r2SCAN+rVV10 gives a substitutional Ta impurity at the Ti site in tetragonal TiAu$_2$ in I4/mmm, No. 139 (20% Ta-doped) a density of states within about 0.4 eV of the Fermi level of 0.491 states/eV per atom, a spin polarisation near the Fermi level of 42.31 %, a net spin moment of the cell of 2.991 μB and a largest spin moment on one atom of 0.596 μB.

WC gives tetragonal MnPtSb in P4$_2$/mmc, No. 131 a density of states within about 0.4 eV of the Fermi level of 0.505 states/eV per atom, a spin polarisation near the Fermi level of -18.35 % and a largest spin moment on one atom of 3.974 μB. When MnPtSb (F-43m) is measured, the ordered moment is 4.02 μB (for Mn, the spin part alone, by x-ray magnetic circular dichroism).

DFT-r2SCAN predicts that the neutral Si self-interstitial in orthorhombic CoNi$_3$Si$_8$ in Cmmm, No. 65 (calculated in a cell of 24 atoms) has a density of states within about 0.4 eV of the Fermi level of 0.260 states/eV per atom.

DFT-PBE gives a substitutional Se impurity at the N site in tetragonal Zr$_2$N in P4$_2$/mnm, No. 136 (sublattice concentration 1/8) a density of states within about 0.4 eV of the Fermi level of 0.484 states/eV per atom.

DFT-r2SCAN gives a neutral Si vacancy in α-ThSi2-type LaSi$_2$ in I4$_1$/amd, No. 141 (calculated in a cell of 30 atoms) a density of states within about 0.4 eV of the Fermi level of 0.408 states/eV per atom.

DFT-PBE predicts that cubic Ti$_3$Sb in Pm-3n, No. 223 (remark: doubtful: the average over energy may be far from the value at the Fermi level itself, and can even change the other way) has a density of states within about 0.4 eV of the Fermi level of 1.518 states/eV per atom.

TPSS gives hexagonal SrGaGe in P-6m2, No. 187 a density of states within about 0.4 eV of the Fermi level of 0.394 states/eV per atom.

TPSS predicts that a substitutional Ta impurity at the Nb site in AlB2-type NbB$_2$ in P6/mmm, No. 191 (+1.2% (0001) epitaxial strain, dopant fraction 1/8) has a density of states within about 0.4 eV of the Fermi level of 0.312 states/eV per atom.

DFT-PBEsol predicts that Zr substituting for Hf in HfTi2N3 in P-3m1 (1 in 4) has a density of states within about 0.4 eV of the Fermi level of 0.361 states/eV per atom.

PBE+U gives a neutral Ca-on-Cu antisite in CaCuO2 in P4/mmm (32-atom cell) a density of states within about 0.4 eV of the Fermi level of 0.158 states/eV per atom.

DFT-r2SCAN gives a substitutional Zr impurity at the La site in hexagonal LaRu$_3$Si$_2$ in P6/mmm, No. 191 (sublattice concentration 1/9) (remark: doubtful: the cells may differ in a second way, such as a distortion that only some of them made, so their differences needn't come from the stated change) a density of states within about 0.4 eV of the Fermi level of 0.698 states/eV per atom.

DFT-PBE gives orthorhombic Fe$_3$Co$_4$Ni in Amm2, No. 38 a density of states within about 0.4 eV of the Fermi level of 1.080 states/eV per atom, a spin polarisation near the Fermi level of -46.41 % and a largest spin moment on one atom of 2.544 μB.

DFT-PBEsol predicts that a substitutional Mo impurity at the Mn site in L10 MnGa (+1.5% equibiaxial strain parallel to (001), Mo doping level 6.25%) has a density of states within about 0.4 eV of the Fermi level of 0.554 states/eV per atom, a spin polarisation near the Fermi level of -27.25 %, a net spin moment of the cell of 37.36 μB and a largest spin moment on one atom of 2.509 μB.

DFT (LDA) gives a neutral Sn vacancy in trigonal ordered Sn$_{0.125}$Si$_{0.875}$ in P3m1, No. 156 (calculated in a cell of 32 atoms) a density of states within about 0.4 eV of the Fermi level of 0.213 states/eV per atom.

DFT (LDA) gives a substitutional Br impurity at the Te site in trigonal ZrTe$_2$ in P-3m1, No. 164 (-0.75% (0001) epitaxial strain, dopant fraction 1/18) a density of states within about 0.4 eV of the Fermi level of 0.368 states/eV per atom.

PBE+D3(BJ) gives monoclinic ordered SnS$_{0.5}$TeSe$_{0.5}$ in P2/m, No. 10 a density of states within about 0.4 eV of the Fermi level of 0.348 states/eV per atom.

DFT-PBE gives orthorhombic Cu$_5$AuSn$_2$ in Amm2, No. 38 a density of states within about 0.4 eV of the Fermi level of 0.280 states/eV per atom.

revPBE gives hexagonal FeCoP in P-62m, No. 189 (remark: doubtful: the average over energy may be far from the value at the Fermi level itself, and can even change the other way) a density of states within about 0.4 eV of the Fermi level of 0.628 states/eV per atom and a spin polarisation near the Fermi level of -52.25 %.

DFT (LDA) predicts that a substitutional Nb impurity at the Ti site (site 1 of 3) in Ti$_5$Al$_2$C$_3$ MAX phase (sublattice concentration 1/20) has a density of states within about 0.4 eV of the Fermi level of 0.355 states/eV per atom.

rSCAN predicts that rhombohedral La$_3$Pt$_2$ in R-3, No. 148 has a density of states within about 0.4 eV of the Fermi level of 0.918 states/eV per atom.

DFT-PBE gives orthorhombic CuSn$_4$ in Ccce, No. 68 a density of states within about 0.4 eV of the Fermi level of 0.431 states/eV per atom.

DFT-PBE gives a substitutional Co impurity at the Ni site (next to 8 Fe, 3 Ni and 1 Pt) in orthorhombic Fe$_5$PtNi$_4$ in Pmmm, No. 47 (25% Co-doped) a density of states within about 0.4 eV of the Fermi level of 0.887 states/eV per atom, a spin polarisation near the Fermi level of -46.16 %, a net spin moment of the cell of 17.21 μB and a largest spin moment on one atom of 2.759 μB.

DFT-PBEsol predicts that a neutral O vacancy (site 4 of 6) in orthorhombic Hf$_2$ZrNbO$_8$ in Amm2, No. 38 (calculated in a cell of 24 atoms) (remark: doubtful) has a density of states within about 0.4 eV of the Fermi level of 0.229 states/eV per atom.

r2SCAN+rVV10 gives Zn4Se3S in Pm-3m a density of states within about 0.4 eV of the Fermi level of 0.274 states/eV per atom.